DFT (r2SCAN) run on Heusler Ni2MnAl finished: atomic volume = 12 Å³ per atom
DFT-PBE run on SbPO4 (space group P21/m) finished: atomic volume = 15 Å³ per atom
DFT (r2SCAN) run on intermetallic Li3LaBi2 (space group P-3m1) finished: atomic volume = 25 Å³ per atom; vs observed: volume = 24.06 Å³/atom (200 K, diffraction)
DFT-PBE run on LaSeBr (space group P-62m) finished: atomic volume = 28 Å³ per atom
DFT (r2SCAN) run on lanthanum titanium antimonide (La3TiSb5) (space group P6_3/mcm) finished: atomic volume = 28 Å³ per atom
DFT (r2SCAN) run on calcium thallium germanide (Ca3TlGe) (space group Cmcm) finished: atomic volume = 30 Å³ per atom
r2SCAN+U run on Mg2Co4GeO8 (space group I4/mmm) finished: atomic volume = 10 Å³ per atom
DFT (r2SCAN) run on Rb2Mn5O10 (space group C2/m) finished: atomic volume = 12 Å³ per atom
DFT (r2SCAN) run on AuBe5-type HfNi5 finished: atomic volume = 12 Å³ per atom
DFT (r2SCAN) run on ordered NiGe0.5Si0.5 (space group P2_1/m) finished: atomic volume = 13 Å³ per atom
hybrid DFT (HSE06) run on LiOH·H2O (space group C2/m) finished: atomic volume = 8 Å³ per atom; vs observed: volume = 7.59 Å³/atom (diffraction)
r2SCAN+U run on copper titanium fluoride (Cu2TiF8) (space group P-1) finished: atomic volume = 15 Å³ per atom